Computed values

Within HSE06@PBE, monoclinic PbCdSe2 (space group Cm, No. 8) is found to have a calculated band gap of 0.38 eV.

monoclinic PtNi3Al4 (space group Pm, No. 6) was studied in PET-OMat-S (machine-learned potential), where its volume equals 13.0 Å³/atom.

Within rVV10, trigonal ordered W0.5Mo0.5S0.5Te1.5 (space group P3m1, No. 156) (-2% [1-100] uniaxial strain) is found to have an energy relative to the unstrained cell of 4.093 meV/atom and a uniaxial stress, positive in tension of -2.732 GPa.

Within GFN1-xTB (tight binding), tetragonal Si5C3Ge2 (space group I-4m2, No. 119) (at a pressure of 6 GPa) (remark: doubtful: the gap is so narrow that the bands may be crossed or inverted) is found to have a calculated band gap of 0.13 eV.

Within DFT (LDA), rhombohedral SnCdTe2 (space group R-3m, No. 166) (same cell size and shape as PbCdTe2) is found to have a calculated band gap of 0.00 eV.

Within DFT-PBEsol, FeB-type YNi (+0.75% biaxial strain parallel to (100)) is found to have a longest distance from Ni to its first shell of neighbours of 2.498 Å and a strain normal to the (100) plane of -0.932 %.

orthorhombic BaPbTi2O6 (space group Pmm2, No. 25) (+1.6% biaxial strain parallel to (010)) was studied in DFT-HSE06, where its calculated band gap equals 3.32 eV.

rhombohedral ordered In0.5Al0.5N (space group R3m, No. 160) was studied in DFT-PBE (remark: doubtful), where its mean electronic relative permittivity equals 6.803 and its long-wavelength refractive index (mean over directions) equals 2.608.

tetragonal Cd2ZnTe3 (space group I-4m2, No. 119) was studied in PET-MAD-S 1.6 (machine-learned potential), where its elastic constant C44 equals 22.03 GPa, its Poisson's ratio (Hill average) equals 0.323, its longitudinal speed of sound in a polycrystal equals 3.317 km/s, its transverse speed of sound in a polycrystal equals 1.696 km/s and its elastic Debye temperature equals 176.6 K.

Within DFT-PBEsol, tetragonal Rb2PdBr4 (space group P4/mmm, No. 123) is found to have a mean electron mass of 0.84 m_e.

PdP2 (space group C2/c) was studied in DFT-PBE, where its volume equals 17.1 Å³/atom.

orthorhombic Ba2InNbO6 (space group Amm2, No. 38) was studied in SevenNet-0 (machine-learned potential), where its volume equals 15.3 Å³/atom.

cubic Sr2TiMnO6 (space group Fm-3m, No. 225) (+2.4% biaxial strain parallel to (001)) was studied in MACE-MPA-0 (machine-learned potential), where its energy relative to the unstrained cell equals 11.00 meV/atom and its mean in-plane stress, positive in tension equals 6.011 GPa.

Within PET-OMat-S (machine-learned potential), rhombohedral Li4AgInGe2 (space group R-3m, No. 166) (remark: without LO-TO splitting) is found to have a top optical phonon of 350 cm-1.

Experiment gives ZrNCl (R-3m) a volume of 17.29 Å³/atom (diffraction). α-ZrNCl (space group Pmmn, No. 59) was studied in PBE+D3(BJ), where its volume equals 19.5 Å³/atom.

monoclinic MnSbTe3 (space group C2/m, No. 12) was studied in r2SCAN+rVV10, where its net moment equals 0.00 μB/atom.